| Formula | Space group | System | expt. | Theory | Remark | Result |
|---|---|---|---|---|---|---|
| CuSrH4 | I4/mcm | - | - | GGA-PBEsol | - | ΔHf -0.08 eV/atom |
| In5Ag2 | C2/m | - | - | DFT-LDA | doubtful: it includes the strain energy of another functional's geometry | ΔHf 0.03 eV/atom |
| C10H6Cl2N2S2 | P-1 | under an applied pressure of 4 GPa | - | optB88-vdW | - | reciprocal of the direction-averaged inverse hole effective mass 3.432 m_e |
| AlIrZrBa | F-43m | - | - | MACE-MPA-0 (machine-learned potential) | doubtful: the cell is unstable against strain in DFT | elastic constant C11 137.5 GPa; elastic constant C12 100.7 GPa; elastic constant C44 -29.68 GPa |
| Hf2VTiS8 | P-3m1 | - | - | r2SCAN+D3(BJ) | - | density 4.851 g cm⁻³; mean NN distance 2.469 Å; a-axis lattice constant 3.499 Å; cell length c 22.99 Å; ⟨d⟩ from the Hf site to its 6 NNs 2.512 Å |
| Pt8Ir4AlTaTi2 | Fmm2 | - | - | MACE-MPA-0 (machine-learned potential) | - | average volume per atom 15.1 Å³ per atom |
| Cd3Se2Te | P-3m1 | - | - | GGA-PBEsol | - | density of electronic states g(E) within roughly 0.2 eV on either side of the Fermi level 0.271 states/eV per atom |
| CoCeGeH | P4/nmm | -2.4% equibiaxial strain in (110) | unstrained CoCeGeH (P4/nmm): volume 15.78 Å³/atom (diffraction) | r2SCAN meta-GGA | - | average volume per atom 14.1 Å³ per atom |
| zinc aluminate spinel | - | under +3% shear between [001] and [110] | - | DFT-LDA | - | conduction-band effective mass 0.35 m_e |
| CuAgBrI | P3m1 | - | - | GGA-PBEsol | - | conduction-band effective mass 0.15 m_e |
| CdMg3N2O | P4/mmm | - | - | r2SCAN meta-GGA | - | shear modulus (VRH average) 62.61 GPa; Hill-averaged Young's modulus 160.7 GPa; elastic constant C11 244.3 GPa; elastic constant C12 33.06 GPa; elastic constant C13 62.75 GPa; elastic constant C33 322.1 GPa |
| TiCl2 | Fmm2 | -0.5% biaxial strain in the (010) plane | - | PET-OMat-S+D3(BJ) (machine-learned potential) | - | strain energy 0.459 meV atom⁻¹; avg. in-plane stress (+ = tension) -0.780 GPa |
| CsCrTe2 | R3m | - | - | PBEsol+SOC | - | net magnetic moment μ 0.75 μB per atom |
| PdCo4Sc5 | P4/mmm | - | - | N12 | - | average volume per atom 15.1 Å³ per atom |
| Sn2ScNaO6 | R3 | - | - | GGA-PBEsol | - | theoretical band gap Eg 2.33 eV |
| Au2GeO3 | Imm2 | - | - | HSE06 hybrid DFT | doubtful | theoretical lowest direct bandgap 1.259 eV |